{"compound": "Cs2LiCrH6", "space_group": "P-3m1, no. 164", "method": "PBEsol+DMFT", "largest screened d-shell local moment in the paramagnetic phase [μ_B]": 3.286, "highest instantaneous on-site magnetic moment of the d electrons [μ_B]": 3.464}
{"compound": "Sn2S3Se", "space_group": "P-1, no. 2", "system": "-2.4% equibiaxial strain in (001)", "method": "r2SCAN+D3(BJ)", "E(ε) − E(0) [meV/atom]": 7.607, "direction-averaged in-plane stress σ_ip (positive for tension) [GPa]": -2.158}
{"compound": "BaBF5", "space_group": "Pmn21", "system": "+1% biaxial strain in the (001) plane", "method": "r²SCAN", "computed lowest direct band-gap energy E_dir [eV]": 8.690}
{"compound": "SnSeTe", "space_group": "C2/m, no. 12", "method": "HSE06", "remark": "doubtful: it includes the strain energy of another functional's geometry", "E_f [eV per atom]": -0.13}
{"compound": "chalcopyrite AgAlSe2", "system": "under uniaxial strain of +1% in the [001] direction, other dimensions fixed", "method": "HSE03", "optical absorption threshold at 10 per micron [eV]": 3.555, "reflectance at 589 nm [%]": 20.66, "refractive index n (λ = 589 nm)": 2.667, "imaginary refractive index (589 nm)": 0.017, "refractive index n (λ = 193 nm)": 2.376, "imaginary refractive index (193 nm)": 1.450, "experimental value": "unstrained AgAlSe2 (chalcopyrite, I-42d): refractive index = 2.47"}
{"compound": "PbGeSeO6", "space_group": "P312, no. 149", "method": "DD-RSH-CAM", "computed band-gap energy [eV]": 4.11}
{"compound": "InSc3N4", "space_group": "Imm2", "method": "r²SCAN", "shear sound speed (polycrystalline) [km/s]": 3.837, "Debye temperature from elastic constants [K]": 533.3}
{"compound": "VCuTe2", "space_group": "P21/m", "system": "spins parallel", "method": "r²SCAN", "magnetic moment per atom [μB per atom]": 0.50}
{"compound": "SrMg2P2O8", "space_group": "R-3, no. 148", "method": "AM05", "remark": "doubtful", "hole conductivity effective mass (directional harmonic mean) [m₀]": 2.309}
{"compound": "Rb2K2CdBi2", "space_group": "R-3m, no. 166", "system": "+1% equibiaxial strain in (10-10)", "method": "LDA", "computed band-gap energy [eV]": 0.21}
{"compound": "InGaB4As6", "space_group": "Cm", "method": "PBEsol", "computed lowest direct band-gap energy E_dir [eV]": 0.328}
{"compound": "AgPb2GaS4", "space_group": "Pmn21", "method": "PET-MAD-S 1.6 (machine-learned potential)", "E_f [eV per atom]": -0.60}
{"compound": "SrB6", "space_group": "Pm-3m", "system": "-0.75% uniaxial strain along [110]", "method": "PBEsol", "remark": "without LO-TO splitting", "highest-frequency Γ mode without LO–TO splitting [cm^-1]": 1231}
{"compound": "AuPd4Sb", "space_group": "R-3m, no. 166", "method": "r2SCAN+SOC", "E_f [eV per atom]": -0.10}
{"compound": "HCl", "space_group": "Pm-3m", "system": "at 1.5 GPa", "method": "LDA", "mean atomic volume [A^3/atom]": 11.0, "experimental value": "HCl (Cmc21) at ambient pressure: volume = 19.77 Å³/atom (diffraction)"}
{"compound": "Fe4Ga3Ge", "space_group": "R3, no. 146", "method": "PBEsol", "magnetic moment per atom [μB per atom]": 0.87}